Computed values

HfZrCN [P3m1] by optB88-vdW → bulk modulus B 242 GPa
W$_3$MoS$_8$ [P$\bar{6}$m2], uniaxial strain ∥ [1$\bar{1}$00]: -0.5% by GFN1-xTB (tight binding) (remark: without LO-TO splitting) → highest optical phonon frequency at Γ 451 1/cm
In$_2$AlSb$_3$ [P3m1], uniaxial strain ∥ [11$\bar{2}$0]: -1% by WC → calculated minimum vertical band gap 0.308 eV
A15 niobium-germanium [Pm$\bar{3}$n], +2% (110) biaxial strain by DFT-r2SCAN → volumetric mass density 8.419 g/cm3, average nearest-neighbor distance 2.624 Å, shortest bond length from Nb to its first coordination sphere 2.511 Å, d$_{max}$ from Nb to its first coordination shell 3.226 Å, strain component in the direction normal to (110) -2.112 %; vs lab value: unstrained Nb3Ge (β-W type, Pm-3n): density 8.47 g/cm³ (X-ray density)
Cd$_6$S$_5$Se [P$\bar{4}$m2] by DFT-PBEsol → m$_e$* 0.10 m_0
Ti$_4$CrFe$_2$Cu [R3m] by DFT-r2SCAN (remark: doubtful: it includes the strain energy of another functional's geometry) → ΔH$_f$ -0.06 eV atom⁻¹
CoPtGe$_2$ [P2$_1$] by DFT (LDA) → average DOS within approximately ±0.2 eV of the Fermi level 0.508 states/eV per atom, Hill-averaged shear modulus G$_H$ 30.87 GPa, VRH-averaged elastic modulus E 86.71 GPa, Poisson's ratio ν$_H$ in the Hill approximation 0.404, polycrystalline longitudinal elastic wave velocity v$_l$ 4.044 km s⁻¹, transverse elastic wave velocity in the polycrystal 1.621 km s⁻¹
TaV3Pd2C [Fd-3m] by DFT-PBE → largest atomic spin magnetic moment 0.000 μ_B
Mn2BiI [P3m1] by DFT-r2SCAN (remark: doubtful: it includes the strain energy of another functional's geometry) → ΔH$_f$ -0.17 eV atom⁻¹
LiInPI [R3m] by PBE+D3(BJ) → ΔH$_f$ -0.63 eV atom⁻¹
Li$_4$Cl$_3$Br [C2/m], +1.5% (001) biaxial strain by DFT-PBEsol → volume 17.5 Å³ per atom
TiNiGeSi [Pm], uniaxial strain ∥ [100]: +2% by DFT-PBE → volume 14.7 Å³ per atom
MgPb$_2$S$_2$Se [Imm2] by DFT-PBE → lattice parameter a 4.046 Å, b-axis lattice constant 5.964 Å, lattice parameter c 12.51 Å, volumetric mass density 6.400 g/cm3, average nearest-neighbor distance 2.779 Å, shortest bond length from Pb to its first coordination sphere 2.878 Å
Zn$_2$FeSi [Fm$\bar{3}$m], same cell size and shape as Co$_2$FeSi by DFT-PBE → average nearest-neighbor distance 2.434 Å, average distance from the Zn site to its 8 nearest neighbors 2.434 Å
zirconium germanate [I$\bar{4}$m2] by GW (G0W0@PBEsol) → calculated electronic band gap 4.56 eV
Ti$_2$SiTe$_6$ [C2/m], -2% (001) biaxial strain by PBE+D3(BJ) → lattice parameter a 19.74 Å, b-axis lattice constant 3.556 Å, lattice parameter c 6.414 Å, volumetric mass density 6.566 g/cm3, average nearest-neighbor distance 2.705 Å, shortest bond length from Ti to its first coordination sphere 2.719 Å
Fe6Co6PtNi [P4mm], -1.5% uniaxial strain along [100] by DFT-PBE → lattice parameter c 20.44 Å, volumetric mass density 9.508 g/cm3, average nearest-neighbor distance 2.453 Å, shortest bond length from Fe to its first coordination sphere 2.406 Å, d$_{max}$ from Fe to its first coordination shell 2.482 Å, average lateral strain 0.592 %
hexagonal lanthanum(III) oxide by PW91 → volume 16.7 Å³ per atom; vs lab value: La2O3 (Ia-3): volume 18.62 Å³/atom (diffraction)
Zn$_6$SeTe$_5$ [Cmmm] by PET-MAD-S 1.6 (machine-learned potential) (remark: without LO-TO splitting) → highest optical phonon frequency at Γ 149 1/cm
AgAl$_5$ [Pmmn], at 1.5 gigapascals by EAM (force field) → volume 16.7 Å³ per atom
Mg$_2$GeCoO$_4$ [R3m] by DFT-PBE → volume 10.5 Å³ per atom
Al$_3$PAs$_2$ [I$\bar{4}$m2] by DFT-PBE → low-frequency dielectric constant 11.2
B$_7$N$_2$P$_3$As$_2$ [Imm2] by PET-OMat-S (machine-learned potential) → volume 10.6 Å³ per atom
Fe2RhNi [P4/mmm], -0.75% uniaxial strain along [001] by DFT-PBE → net magnetic moment μ 1.88 μ_B/atom